{"formula": "NiPS₃", "sg": "C2/m, monoclinic", "xc": "PBE+U", "remark": "in its own antiferromagnetic order", "total magnetic moment per atom [Bohr magnetons per atom]": 0.00}
{"formula": "Cr₂GeC MAX phase", "sg": "P6₃/mmc, hexagonal", "xc": "vdW-DF3-opt2", "stiffness matrix element C33 [GPa]": 346, "stiffness matrix element C44 [GPa]": 100, "stiffness matrix element C66 [GPa]": 78.8}
{"formula": "tetragonal zircon BiVO₄", "sg": "I4₁/amd, tetragonal", "xc": "B3LYP", "formation energy [eV atom⁻¹]": -2.12}
{"formula": "lithium gadolinium fluoride (LiGdF₄)", "sg": "I4₁/a, tetragonal", "xc": "r²SCAN+D3, with HSE06's ε∞", "total (electronic + ionic) dielectric constant": 7.9}
{"formula": "PbCu2O2", "sg": "C2/c", "case": "on the r2SCAN structure", "xc": "HSE06", "computed minimum vertical gap between the valence and conduction bands [eV]": 1.72, "experiment": "band gap = 1.7 eV (powder, optical measurement)"}
{"formula": "Na₆Si₃OS₈", "sg": "P2₁/c, monoclinic", "xc": "LAK", "length of lattice vector a [Å]": 6.773, "lattice constant b [Å]": 14.203, "unit cell dimension c [Å]": 17.492, "unit-cell angle β [degrees]": 111.98}
{"formula": "strontium aluminum niobium oxide (Sr₂AlNbO₆)", "sg": "Fm3̄m, cubic", "xc": "revPBE", "length of lattice vector a [Å]": 7.900, "experiment": "a = 7.786 Å (experimental cell edge)"}
{"formula": "Tl₃AsS₄", "sg": "Pnma, orthorhombic", "xc": "LDA", "length of lattice vector a [Å]": 8.629, "lattice constant b [Å]": 10.440, "unit cell dimension c [Å]": 8.872, "experiment": "a = 8.894, b = 10.855, c = 9.079 Å (diffraction, on the paper's own axes)"}